Relaxed structures from a DFT study of Pt on Sc's site in Sc2O3 (Ia-3)

They can include metastable forms and reference structures, such as a clean host or a free molecule. Learned potentials proposed many of the starting structures, and made any amorphous part.

A periodic cell (O48PtSc31, charge -1), relaxed in r2SCAN with forces of up to 0.24 eV/Å left:
80
Lattice="0 0 -9.8336 0 9.8336 0 9.8336 0 0" pbc="T T T"
Sc 4.934 0.008 -9.829
Sc 2.457 7.741 -9.829
O 3.817 1.532 -9.304
O 6.299 3.63 -8.91
O 1.377 6.206 -8.907
O 8.438 8.539 -8.906
O 8.899 1.4 -8.566
O 0.915 3.54 -8.561
O 5.822 6.342 -8.55
O 3.604 4.011 -8.451
O 3.892 8.544 -8.463
O 1.208 8.841 -8.462
O 6.242 0.923 -8.443
O 8.518 5.835 -8.45
Sc 4.884 2.414 -7.8
Sc 9.81 7.345 -7.715
Pt 2.575 -0.001 -7.388
Sc 2.089 4.913 -7.385
Sc 6.984 4.914 -7.384
Sc 7.746 9.83 -7.385
Sc 9.812 2.482 -7.054
Sc 4.882 7.412 -6.972
O 1.209 0.985 -6.309
O 3.893 1.285 -6.304
O 8.518 3.991 -6.318
O 3.605 5.816 -6.319
O 6.242 8.901 -6.328
O 5.821 3.486 -6.219
O 0.914 6.287 -6.208
O 8.9 8.428 -6.201
O 8.437 1.289 -5.864
O 1.378 3.621 -5.862
O 6.297 6.197 -5.859
O 3.816 8.299 -5.468
Sc 2.457 2.087 -4.94
Sc 7.362 2.801 -4.936
Sc 4.902 4.896 -4.935
Sc 9.826 4.908 -4.919
Sc 2.47 6.994 -4.904
Sc 7.373 7.716 -4.921
Sc 0.003 9.81 -4.921
Sc 4.936 9.819 -4.941
O 6.326 1.292 -3.983
O 3.516 3.601 -4.014
O 8.437 6.2 -3.98
O 1.39 8.537 -3.976
O 0.949 1.387 -3.642
O 8.886 3.515 -3.641
O 3.995 6.238 -3.593
O 5.915 8.438 -3.61
O 3.639 0.95 -3.542
O 6.205 3.976 -3.539
O 1.278 5.844 -3.519
O 8.564 8.887 -3.531
Sc 4.928 2.455 -2.808
Sc 0.004 7.371 -2.81
Sc 2.819 4.912 -2.469
Sc 7.715 4.916 -2.468
Sc 2.128 9.832 -2.47
Sc 7.04 9.83 -2.467
Sc 0.004 2.458 -2.127
Sc 4.928 7.374 -2.129
O 8.565 0.941 -1.408
O 1.276 3.985 -1.418
O 6.204 5.853 -1.395
O 3.636 8.877 -1.393
O 5.916 1.391 -1.327
O 3.996 3.59 -1.344
O 8.888 6.312 -1.295
O 0.948 8.442 -1.293
O 1.389 1.288 -0.96
O 8.435 3.628 -0.957
O 6.327 8.534 -0.952
O 3.516 6.226 -0.924
Sc 9.832 0.019 -0.014
Sc 7.373 2.11 -0.015
Sc 2.467 2.833 -0.036
Sc 4.902 4.93 0
Sc 9.825 4.92 -0.015
Sc 7.365 7.026 0

A periodic cell (O48PtSc31, charge -3), relaxed in r2SCAN with forces of up to 0.23 eV/Å left:
80
Lattice="0 0 -9.8336 0 9.8336 0 9.8336 0 0" pbc="T T T"
Sc 2.471 2.812 -9.832
Sc 4.905 4.94 -9.816
Sc 7.357 7.036 -9.815
Sc 2.529 7.789 -9.747
O 3.677 1.42 -9.113
O 6.299 3.63 -8.908
O 1.389 6.221 -8.928
O 8.419 8.551 -8.906
O 4.287 8.301 -8.791
O 8.886 1.415 -8.571
O 0.924 3.548 -8.554
O 6.232 0.956 -8.453
O 5.884 6.264 -8.518
O 1.2 8.968 -8.541
O 3.604 4.018 -8.445
O 8.553 5.854 -8.443
Sc 4.86 2.411 -7.745
Sc 0.05 7.411 -7.709
Sc 7.719 0.011 -7.393
Sc 2.076 4.934 -7.374
Sc 7.01 4.927 -7.37
Sc 9.83 2.465 -7.033
Sc 4.832 7.432 -7.042
Pt 2.41 8.794 -6.962
O 1.216 1.093 -6.282
O 8.536 3.985 -6.296
O 3.603 5.788 -6.285
O 6.201 8.926 -6.343
O 5.879 3.562 -6.219
O 0.818 6.204 -6.206
O 8.853 8.432 -6.225
O 4.079 1.536 -6.112
O 8.405 1.283 -5.877
O 1.395 3.663 -5.842
O 6.289 6.231 -5.849
O 3.732 8.422 -5.475
Sc 4.948 0.095 -4.956
Sc 2.47 2.101 -4.982
Sc 2.395 6.995 -4.952
Sc 0.11 9.791 -5.025
Sc 7.365 2.816 -4.941
Sc 4.906 4.928 -4.924
Sc 9.815 4.894 -4.901
Sc 7.352 7.745 -4.93
O 6.334 1.324 -3.967
O 3.511 3.647 -3.969
O 8.409 6.21 -3.965
O 1.383 8.521 -3.923
O 0.937 1.376 -3.626
O 8.866 3.512 -3.621
O 3.984 6.293 -3.603
O 5.887 8.467 -3.632
O 8.563 8.905 -3.553
O 3.631 0.972 -3.509
O 6.202 3.992 -3.522
O 1.262 5.851 -3.512
Sc 4.908 2.477 -2.81
Sc 9.819 7.4 -2.801
Sc 2.102 0.005 -2.467
Sc 7.051 0.013 -2.489
Sc 2.814 4.94 -2.458
Sc 7.71 4.928 -2.455
Sc 0.015 2.46 -2.129
Sc 4.911 7.411 -2.121
O 8.554 0.97 -1.422
O 1.283 3.992 -1.409
O 6.194 5.865 -1.386
O 3.63 8.918 -1.436
O 5.907 1.432 -1.325
O 3.986 3.569 -1.304
O 8.874 6.324 -1.284
O 0.931 8.453 -1.293
O 1.379 1.307 -0.954
O 6.375 8.556 -1.005
O 8.441 3.648 -0.947
O 3.513 6.227 -0.936
Sc 4.929 0.033 -0.012
Sc 9.815 0.019 -0.037
Sc 7.369 2.133 -0.011
Sc 0 4.941 -0.001

A periodic cell (O48PtSc31, charge -2, atomic moments summing to 0.9 μB), relaxed in r2SCAN with forces of up to 0.13 eV/Å left:
80
Lattice="0 0 -9.8336 0 9.8336 0 9.8336 0 0" pbc="T T T"
Sc 4.886 0.015 -9.793
Sc 4.905 4.944 -9.821
Sc 7.37 7.033 -9.827
O 3.659 1.418 -9.091
O 6.298 3.639 -8.908
O 1.39 6.226 -8.916
O 8.418 8.555 -8.909
O 8.883 1.415 -8.573
O 0.927 3.537 -8.556
O 4.059 8.309 -8.622
O 1.196 8.977 -8.585
O 5.882 6.3 -8.527
O 6.222 0.94 -8.439
O 3.61 4.019 -8.449
O 8.559 5.868 -8.442
Sc 4.866 2.418 -7.741
Sc 0.045 7.421 -7.719
Sc 7.734 0.009 -7.393
Sc 2.086 4.92 -7.384
Sc 7.027 4.923 -7.378
Sc 0.016 2.436 -7.039
Sc 4.907 7.399 -6.999
Pt 2.446 8.972 -7.019
O 1.252 0.97 -6.282
O 8.556 3.971 -6.319
O 3.611 5.833 -6.308
O 6.229 8.915 -6.331
O 5.89 3.567 -6.222
O 0.863 6.226 -6.216
O 8.878 8.436 -6.212
O 4.096 1.548 -6.099
O 8.426 1.288 -5.87
O 1.399 3.617 -5.863
O 6.306 6.221 -5.847
O 3.742 8.455 -5.512
Sc 4.973 0.1 -4.951
Sc 2.491 2.086 -4.967
Sc 2.415 7.019 -4.956
Sc 0.046 9.816 -4.957
Sc 7.372 2.822 -4.94
Sc 4.907 4.916 -4.927
Sc 9.828 4.892 -4.921
Sc 7.37 7.739 -4.916
O 3.517 3.639 -3.976
O 8.428 6.202 -3.981
O 1.382 8.534 -3.953
O 6.354 1.324 -3.945
O 0.936 1.388 -3.63
O 8.875 3.523 -3.631
O 3.982 6.295 -3.623
O 5.89 8.463 -3.623
O 3.644 0.962 -3.505
O 6.202 3.994 -3.526
O 1.278 5.854 -3.536
O 8.552 8.896 -3.527
Sc 4.916 2.474 -2.797
Sc 9.825 7.381 -2.819
Sc 2.11 0.014 -2.475
Sc 7.025 0.002 -2.458
Sc 2.814 4.932 -2.472
Sc 7.714 4.929 -2.46
Sc 0.008 2.473 -2.129
Sc 4.913 7.399 -2.129
O 8.532 0.98 -1.427
O 1.28 4.001 -1.413
O 6.197 5.866 -1.393
O 3.623 8.904 -1.409
O 5.866 1.398 -1.294
O 3.988 3.571 -1.304
O 8.887 6.319 -1.293
O 0.922 8.454 -1.321
O 1.373 1.308 -0.969
O 3.511 6.226 -0.952
O 6.32 8.546 -0.951
O 8.433 3.646 -0.946
Sc 9.797 0.03 -0.058
Sc 7.351 2.129 -0.007
Sc 2.471 2.812 -0.01
Sc 9.828 4.929 -0.001
Sc 2.463 7.758 -0.003

A periodic cell (O48PtSc31, atomic moments summing to 0.9 μB), relaxed in r2SCAN with forces of up to 0.11 eV/Å left:
80
Lattice="0 0 -9.8336 0 9.8336 0 9.8336 0 0" pbc="T T T"
Sc 7.37 7.03 -9.83
O 3.62 1.4 -9.103
O 6.303 3.636 -8.904
O 1.386 6.215 -8.9
O 8.463 8.546 -8.9
O 8.9 1.4 -8.552
O 0.921 3.542 -8.551
O 5.825 6.34 -8.543
O 3.943 8.528 -8.473
O 6.228 0.939 -8.443
O 3.616 4.003 -8.446
O 8.527 5.854 -8.437
O 1.287 8.878 -8.443
Sc 4.904 2.445 -7.775
Sc 9.829 7.356 -7.714
Sc 2.098 4.918 -7.376
Sc 7.001 4.919 -7.378
Pt 2.703 9.832 -7.379
Sc 7.742 9.832 -7.377
Sc 9.829 2.476 -7.041
Sc 4.905 7.389 -6.981
O 1.289 0.954 -6.315
O 3.944 1.303 -6.283
O 8.527 3.982 -6.32
O 3.616 5.834 -6.307
O 6.228 8.893 -6.31
O 5.825 3.496 -6.213
O 0.921 6.294 -6.203
O 8.9 8.432 -6.202
O 8.462 1.287 -5.856
O 1.386 3.619 -5.854
O 6.302 6.2 -5.85
O 3.62 8.434 -5.654
Sc 2.459 2.097 -4.915
Sc 7.371 2.804 -4.927
Sc 4.908 4.905 -4.921
Sc 9.825 4.907 -4.915
Sc 2.449 6.992 -4.898
Sc 7.38 7.721 -4.915
Sc 0.001 9.807 -4.91
Sc 4.933 9.81 -4.92
O 6.318 1.29 -3.981
O 3.519 3.614 -3.995
O 8.438 6.202 -3.976
O 1.384 8.536 -3.963
O 0.943 1.393 -3.644
O 8.887 3.517 -3.635
O 3.985 6.28 -3.611
O 5.875 8.434 -3.62
O 3.636 0.945 -3.535
O 6.205 3.976 -3.532
O 1.274 5.839 -3.511
O 8.55 8.895 -3.523
Sc 4.921 2.461 -2.81
Sc 0 7.37 -2.804
Sc 2.119 0.001 -2.461
Sc 7.027 0.001 -2.46
Sc 2.816 4.916 -2.461
Sc 7.718 4.916 -2.462
Sc 9.832 2.463 -2.117
Sc 4.921 7.373 -2.111
O 8.549 0.941 -1.397
O 1.275 3.992 -1.411
O 6.205 5.856 -1.391
O 3.637 8.891 -1.385
O 5.875 1.402 -1.3
O 3.985 3.552 -1.31
O 8.886 6.315 -1.288
O 0.942 8.443 -1.278
O 1.385 1.299 -0.957
O 8.438 3.631 -0.946
O 3.518 6.22 -0.928
O 6.319 8.545 -0.94
Sc 0.001 0.026 -0.013
Sc 4.933 0.024 -0.001
Sc 7.379 2.114 -0.005
Sc 2.449 2.843 -0.02
Sc 4.907 4.929 0
Sc 9.825 4.926 -0.007
Sc 2.458 7.737 -0.009

A periodic cell (O48PtSc31, charge +2, atomic moments summing to 0.9 μB), relaxed in r2SCAN with forces of up to 0.23 eV/Å left:
80
Lattice="0 0 -9.8336 0 9.8336 0 9.8336 0 0" pbc="T T T"
O 3.373 1.238 -8.853
O 6.31 3.643 -8.896
O 1.385 6.23 -8.891
O 8.496 8.553 -8.894
O 0.919 3.551 -8.553
O 6.184 0.952 -8.452
O 8.89 1.396 -8.548
O 5.822 6.341 -8.548
O 3.999 8.539 -8.484
O 3.621 3.96 -8.448
O 8.529 5.867 -8.431
O 1.401 8.908 -8.401
Sc 4.939 2.492 -7.738
Sc 9.823 7.346 -7.707
Sc 2.108 4.918 -7.376
Sc 7.02 4.919 -7.377
Pt 2.836 9.832 -7.379
Sc 7.724 9.832 -7.377
Sc 9.823 2.486 -7.048
Sc 4.938 7.343 -7.018
O 1.4 0.924 -6.356
O 4 1.29 -6.274
O 8.529 3.967 -6.325
O 3.621 5.877 -6.304
O 6.184 8.88 -6.303
O 5.822 3.495 -6.207
O 0.918 6.285 -6.2
O 8.891 8.436 -6.207
O 8.494 1.281 -5.862
O 1.385 3.605 -5.862
O 6.309 6.192 -5.857
O 3.37 8.594 -5.903
Sc 2.463 2.117 -4.889
Sc 7.381 2.798 -4.924
Sc 4.914 4.918 -4.911
Sc 9.815 4.898 -4.918
Sc 2.405 6.982 -4.895
Sc 7.383 7.71 -4.918
Sc 4.959 9.824 -4.88
Sc 9.826 9.797 -4.904
O 6.313 1.275 -3.993
O 3.525 3.626 -3.986
O 8.442 6.202 -3.974
O 1.399 8.531 -3.964
O 0.949 1.391 -3.66
O 8.886 3.512 -3.638
O 3.966 6.32 -3.635
O 5.861 8.433 -3.626
O 3.641 0.94 -3.54
O 6.204 3.971 -3.534
O 1.28 5.839 -3.52
O 8.556 8.897 -3.528
Sc 4.921 2.47 -2.81
Sc 9.825 7.364 -2.792
Sc 2.122 0.001 -2.461
Sc 7.039 0 -2.461
Sc 2.818 4.916 -2.461
Sc 7.714 4.916 -2.462
Sc 9.825 2.47 -2.129
Sc 4.922 7.364 -2.111
O 8.556 0.939 -1.393
O 1.28 3.992 -1.4
O 6.205 5.86 -1.387
O 3.642 8.896 -1.381
O 5.86 1.403 -1.295
O 3.966 3.513 -1.286
O 8.884 6.319 -1.284
O 0.948 8.444 -1.261
O 1.4 1.304 -0.955
O 8.441 3.632 -0.947
O 3.525 6.208 -0.936
O 6.314 8.559 -0.929
Sc 4.96 0.009 -0.042
Sc 9.825 0.038 -0.02
Sc 7.382 2.126 -0.002
Sc 2.406 2.854 -0.023
Sc 4.913 4.915 -0.01
Sc 9.815 4.935 -0.005
Sc 7.38 7.036 0.001
Sc 2.463 7.716 -0.036

A periodic cell (O48PtSc31, charge -1), relaxed in r2SCAN with forces of up to 0.18 eV/Å left:
80
Lattice="0 0 -9.8336 0 9.8336 0 9.8336 0 0" pbc="T T T"
Sc 4.868 0.027 -9.776
Sc 4.906 4.947 -9.823
Sc 7.373 7.036 -9.833
O 3.649 1.416 -9.07
O 6.3 3.649 -8.907
O 1.377 6.231 -8.904
O 8.431 8.559 -8.911
O 8.881 1.413 -8.577
O 0.93 3.529 -8.556
O 1.205 9.023 -8.624
O 5.864 6.34 -8.531
O 6.214 0.932 -8.428
O 3.613 4.027 -8.45
O 8.557 5.883 -8.438
O 3.836 8.289 -8.449
Sc 4.871 2.434 -7.734
Sc 0.032 7.42 -7.729
Sc 7.743 0.005 -7.39
Sc 2.093 4.914 -7.387
Sc 7.036 4.923 -7.381
Pt 2.493 9.157 -7.137
Sc 0.035 2.41 -7.049
Sc 4.939 7.371 -6.962
O 1.318 0.786 -6.277
O 8.578 3.952 -6.348
O 3.614 5.859 -6.305
O 6.242 8.907 -6.322
O 5.906 3.57 -6.224
O 0.901 6.255 -6.22
O 8.894 8.432 -6.206
O 4.111 1.568 -6.087
O 8.466 1.287 -5.868
O 1.403 3.565 -5.882
O 6.315 6.21 -5.84
O 3.705 8.53 -5.588
Sc 4.988 0.104 -4.949
Sc 2.516 2.073 -4.95
Sc 7.385 2.821 -4.941
Sc 0.007 4.888 -4.938
Sc 4.91 4.902 -4.924
Sc 2.438 7.032 -4.943
Sc 7.376 7.732 -4.909
Sc 0.01 9.81 -4.904
O 3.518 3.63 -3.974
O 8.443 6.192 -3.997
O 1.388 8.534 -3.966
O 6.371 1.322 -3.936
O 0.94 1.392 -3.642
O 8.886 3.532 -3.643
O 1.29 5.848 -3.552
O 3.982 6.305 -3.632
O 5.879 8.461 -3.621
O 3.654 0.953 -3.492
O 6.205 3.991 -3.529
O 8.543 8.878 -3.509
Sc 4.925 2.473 -2.789
Sc 9.828 7.36 -2.829
Sc 2.115 0.018 -2.474
Sc 2.814 4.927 -2.476
Sc 7.715 4.929 -2.465
Sc 7.008 9.828 -2.445
Sc 0.007 2.484 -2.136
Sc 4.912 7.397 -2.123
O 8.516 0.992 -1.44
O 1.279 4.009 -1.411
O 6.199 5.873 -1.395
O 3.615 8.897 -1.363
O 5.838 1.377 -1.272
O 3.992 3.571 -1.302
O 8.891 6.315 -1.297
O 0.909 8.451 -1.338
O 1.371 1.313 -0.982
O 3.51 6.226 -0.955
O 8.43 3.646 -0.948
O 6.29 8.546 -0.918
Sc 9.778 0.043 -0.091
Sc 2.408 7.726 -0.057
Sc 7.344 2.131 -0.005
Sc 2.472 2.815 -0.016
Sc 9.82 4.921 -0.001

A periodic cell (O96PtSc63, charge +1), relaxed in r2SCAN:
160
Lattice="-9.8336 -9.8336 0 -9.8336 0 -9.8336 0 -9.8336 -9.8336" pbc="T T T"
O -11.165 -11.117 -18.727
O -13.804 -13.353 -18.382
O -16.044 -15.687 -18.283
Sc -12.643 -14.748 -17.213
Sc -11.917 -9.833 -17.208
Sc -14.745 -12.289 -16.86
Sc -9.812 -7.356 -16.87
O -8.441 -8.89 -16.172
O -15.644 -18.369 -16.1
O -16.038 -13.807 -16.147
O -13.445 -10.772 -16.148
O -13.845 -16.165 -16.048
O -10.752 -11.232 -16.04
O -18.261 -16.041 -15.69
O -13.353 -13.469 -15.692
O -11.165 -8.549 -15.69
Sc -12.303 -16.867 -14.757
Sc -19.659 -14.748 -14.751
Sc -14.752 -14.745 -14.753
Sc -17.206 -12.638 -14.752
Sc -12.288 -11.944 -14.756
Sc -9.854 -14.769 -14.748
Sc -9.808 -9.865 -14.75
Sc -7.366 -7.725 -14.735
O -13.365 -18.395 -13.815
O -16.139 -16.045 -13.816
O -11.235 -13.465 -13.808
O -8.446 -11.141 -13.79
O -13.346 -8.545 -13.822
O -10.79 -16.154 -13.465
O -15.687 -13.358 -13.462
O -13.804 -11.227 -13.465
O -8.881 -8.438 -13.485
O -10.763 -6.31 -13.466
O -13.469 -15.697 -13.362
O -18.372 -13.813 -13.355
O -11.114 -10.765 -13.368
O -6.2 -8.898 -13.372
O -8.566 -13.829 -13.348
Sc -14.745 -17.212 -12.636
Sc -9.844 -12.296 -12.634
Sc -16.851 -14.751 -12.292
Sc -11.956 -14.751 -12.292
Sc -12.634 -9.828 -12.306
Sc -7.722 -9.843 -12.287
Sc -2.8 -9.84 -12.278
Sc -11.933 -4.917 -12.292
Sc -9.843 -17.206 -11.95
Sc -14.745 -12.29 -11.949
Sc -4.916 -12.3 -11.928
Sc -9.827 -7.374 -11.947
O -11.113 -18.735 -11.214
O -8.565 -15.674 -11.236
O -13.47 -13.807 -11.223
O -16.032 -10.77 -11.213
O -6.199 -10.769 -11.229
O -11.119 -8.891 -11.234
O -8.537 -5.857 -11.227
O -10.79 -13.347 -11.119
O -18.714 -11.229 -11.098
O -8.897 -11.227 -11.119
O -13.808 -8.424 -11.132
O -3.969 -8.441 -11.119
O -5.852 -6.31 -11.121
O -10.764 -3.523 -11.117
O -11.234 -16.036 -10.777
O -16.138 -13.456 -10.768
O -6.312 -13.462 -10.77
O -13.364 -11.107 -10.771
O -3.512 -11.122 -10.762
O -8.436 -8.546 -10.782
O -11.217 -6.204 -10.774
Sc -7.416 -16.819 -9.851
Sc -14.733 -9.8 -9.866
Sc -9.807 -19.635 -9.833
Sc -9.854 -14.732 -9.836
Sc -4.916 -14.741 -9.84
Sc -12.303 -12.635 -9.827
Sc -17.2 -11.943 -9.849
Sc -7.377 -11.936 -9.83
Sc -9.835 -9.832 -9.833
Sc -4.911 -9.835 -9.826
Sc -12.279 -7.719 -9.841
Sc -2.454 -7.723 -9.828
Sc -7.372 -7.03 -9.832
Sc -9.825 -4.919 -9.833
Sc -4.918 -4.923 -9.832
Sc -12.274 -2.803 -9.829
O -8.45 -13.453 -8.9
O -11.237 -11.115 -8.895
O -16.261 -8.545 -8.909
O -6.303 -8.547 -8.896
O -13.357 -6.201 -8.903
O -3.52 -6.198 -8.893
O -8.427 -3.628 -8.893
O -8.91 -16.117 -8.55
O -13.846 -13.335 -8.538
O -5.854 -11.228 -8.544
O -15.645 -11.132 -8.485
O -13.48 -8.883 -8.454
O -10.784 -8.441 -8.545
O -0.919 -8.434 -8.543
O -8.895 -6.317 -8.545
O -11.14 -13.799 -8.438
O -8.548 -10.767 -8.44
O -3.612 -8.896 -8.436
O -6.204 -5.858 -8.437
O -11.113 -3.976 -8.432
O -8.441 -0.946 -8.411
Sc -14.744 -7.355 -7.757
Sc -9.838 -12.283 -7.726
Sc -4.911 -7.378 -7.724
Sc -9.812 -2.477 -7.713
Sc -7.727 -14.732 -7.38
Pt -16.797 -9.834 -7.375
Sc -11.959 -9.834 -7.375
Sc -7.022 -9.834 -7.375
Sc -7.726 -4.935 -7.37
Sc -2.81 -4.918 -7.371
Sc -9.838 -7.385 -7.024
Sc -4.911 -2.479 -6.994
O -13.48 -10.785 -6.296
O -8.548 -8.902 -6.311
O -11.139 -5.867 -6.314
O -1.279 -5.855 -6.319
O -6.211 -3.979 -6.3
O -8.896 -13.351 -6.206
O -10.784 -11.226 -6.205
O -5.853 -8.439 -6.206
O -3.969 -6.314 -6.203
O -8.91 -3.551 -6.201
O -6.303 -11.12 -5.854
O -11.236 -8.552 -5.856
O -8.449 -6.216 -5.851
O -3.523 -3.633 -5.848
O -6.428 -1.289 -5.841
Sc -12.279 -11.948 -4.909
Sc -9.834 -9.836 -4.917
Sc -4.911 -9.832 -4.924
Sc -7.377 -7.732 -4.92
Sc -2.44 -7.03 -4.921
Sc -4.916 -4.926 -4.91
Sc -7.416 -2.849 -4.899
Sc -4.9 -0.035 -4.884
O -8.437 -11.122 -3.968
O -6.313 -6.205 -3.979
O -1.384 -3.629 -3.977
O -8.897 -8.441 -3.632
O -5.864 -3.52 -3.626
O -3.975 -1.411 -3.618
O -11.119 -10.775 -3.516
O -6.199 -8.898 -3.522
O -3.618 -5.856 -3.527
Sc -9.827 -12.294 -2.802
Sc -4.915 -7.367 -2.822
Sc -7.722 -9.826 -2.463
Sc -7.027 -4.917 -2.458
O -3.618 -3.98 -1.391
O -5.862 -6.314 -1.29
O -8.444 -8.528 -0.96

A periodic cell (O96PtSc63, charge +3, atomic moments summing to 1.8 μB), relaxed in r2SCAN:
160
Lattice="-9.8336 -9.8336 0 -9.8336 0 -9.8336 0 -9.8336 -9.8336" pbc="T T T"
O -11.156 -11.123 -18.723
O -13.81 -13.36 -18.381
O -16.048 -15.738 -18.278
Sc -12.643 -14.745 -17.207
Sc -11.924 -9.833 -17.209
Sc -14.751 -12.287 -16.865
Sc -9.852 -7.324 -16.883
O -16.039 -13.818 -16.155
O -13.446 -10.778 -16.152
O -8.414 -8.901 -16.207
O -15.665 -18.388 -16.106
O -13.848 -16.177 -16.036
O -10.754 -11.23 -16.036
O -18.276 -16.058 -15.701
O -13.356 -13.475 -15.691
O -11.155 -8.542 -15.694
Sc -12.293 -16.869 -14.752
Sc -17.212 -12.637 -14.754
Sc -12.296 -11.954 -14.759
Sc -14.753 -14.738 -14.745
Sc -9.847 -9.863 -14.732
Sc -4.859 -9.832 -14.686
Sc -7.365 -7.699 -14.711
Sc -9.831 -4.911 -14.744
O -13.36 -18.396 -13.812
O -16.139 -16.042 -13.811
O -11.232 -13.468 -13.808
O -8.418 -11.131 -13.822
O -13.344 -8.544 -13.825
O -10.787 -16.159 -13.463
O -15.691 -13.358 -13.467
O -13.794 -11.228 -13.465
O -8.877 -8.438 -13.502
O -10.77 -6.311 -13.469
O -13.467 -15.699 -13.361
O -18.379 -13.814 -13.357
O -11.099 -10.768 -13.368
O -6.193 -8.892 -13.378
O -8.56 -13.828 -13.349
Sc -14.738 -17.2 -12.621
Sc -9.847 -12.306 -12.627
Sc -16.864 -14.751 -12.292
Sc -11.957 -14.751 -12.293
Sc -12.629 -9.819 -12.318
Sc -7.712 -9.832 -12.277
Sc -2.794 -9.849 -12.266
Sc -11.939 -4.916 -12.292
Sc -9.846 -17.195 -11.958
Sc -14.739 -12.3 -11.963
Sc -9.83 -7.37 -11.953
Sc -4.918 -12.297 -11.925
O -11.099 -18.732 -11.215
O -8.559 -15.674 -11.235
O -13.468 -13.804 -11.226
O -16.026 -10.775 -11.205
O -6.197 -10.765 -11.229
O -11.123 -8.887 -11.239
O -8.544 -5.856 -11.226
O -10.787 -13.342 -11.122
O -18.711 -11.23 -11.082
O -8.894 -11.224 -11.136
O -13.817 -8.433 -11.129
O -3.958 -8.439 -11.12
O -5.856 -6.309 -11.118
O -10.771 -3.522 -11.115
O -11.232 -16.032 -10.777
O -16.139 -13.458 -10.773
O -6.311 -13.466 -10.769
O -13.36 -11.105 -10.774
O -3.511 -11.123 -10.76
O -8.439 -8.546 -10.787
O -11.222 -6.204 -10.774
Sc -9.846 -19.638 -9.852
Sc -7.441 -16.79 -9.868
Sc -17.199 -11.968 -9.872
Sc -14.692 -9.836 -9.898
Sc -9.861 -14.721 -9.834
Sc -12.293 -12.633 -9.834
Sc -7.378 -11.936 -9.83
Sc -9.84 -9.832 -9.837
Sc -4.912 -9.831 -9.821
Sc -12.276 -7.716 -9.845
Sc -2.462 -7.712 -9.826
Sc -7.378 -7.031 -9.83
Sc -9.83 -4.921 -9.84
Sc -4.919 -4.93 -9.839
Sc -12.284 -2.807 -9.831
O -8.448 -13.454 -8.898
O -11.244 -11.111 -8.895
O -6.306 -8.544 -8.894
O -13.358 -6.205 -8.89
O -3.523 -6.193 -8.894
O -8.442 -3.609 -8.884
O -16.376 -8.616 -8.824
O -8.917 -16.109 -8.558
O -13.85 -13.324 -8.55
O -5.858 -11.226 -8.547
O -15.666 -11.112 -8.478
O -13.515 -8.883 -8.455
O -10.799 -8.444 -8.545
O -0.92 -8.435 -8.547
O -8.898 -6.311 -8.544
O -11.143 -13.796 -8.446
O -8.554 -10.768 -8.447
O -3.613 -8.89 -8.433
O -6.204 -5.849 -8.43
O -11.121 -3.98 -8.425
O -8.416 -0.933 -8.376
Sc -9.841 -12.279 -7.726
Sc -4.917 -7.38 -7.719
Sc -14.713 -7.333 -7.725
Sc -9.851 -2.509 -7.7
Sc -7.731 -14.731 -7.377
Pt -16.83 -9.834 -7.376
Sc -11.968 -9.833 -7.377
Sc -7.031 -9.833 -7.375
Sc -7.731 -4.937 -7.375
Sc -2.81 -4.922 -7.378
Sc -9.84 -7.389 -7.027
Sc -4.881 -2.501 -7.025
O -13.514 -10.786 -6.294
O -8.554 -8.901 -6.305
O -11.142 -5.87 -6.307
O -1.287 -5.85 -6.327
O -6.214 -3.929 -6.306
O -8.899 -13.356 -6.207
O -10.799 -11.224 -6.207
O -5.857 -8.441 -6.204
O -3.975 -6.307 -6.204
O -8.916 -3.559 -6.194
O -6.307 -11.124 -5.856
O -11.243 -8.556 -5.857
O -8.447 -6.214 -5.853
O -3.523 -3.629 -5.862
O -6.54 -1.217 -5.927
Sc -12.277 -11.951 -4.906
Sc -9.839 -9.835 -4.915
Sc -4.912 -9.836 -4.93
Sc -7.377 -7.732 -4.921
Sc -2.451 -7.026 -4.919
Sc -9.861 -4.947 -4.918
Sc -4.912 -4.926 -4.911
Sc -7.441 -2.878 -4.883
O -8.439 -11.123 -3.964
O -6.311 -6.201 -3.98
O -1.388 -3.629 -3.977
O -8.895 -8.444 -3.616
O -5.871 -3.509 -3.634
O -3.983 -1.402 -3.62
O -11.122 -10.779 -3.512
O -6.198 -8.901 -3.522
O -3.626 -5.851 -3.53
Sc -9.831 -12.297 -2.798
Sc -4.918 -7.371 -2.825
Sc -7.712 -9.836 -2.474
Sc -7.014 -4.917 -2.458
O -3.627 -3.983 -1.388
O -5.87 -6.324 -1.282
O -8.417 -8.537 -0.93
Sc -4.912 -4.908 -0.006
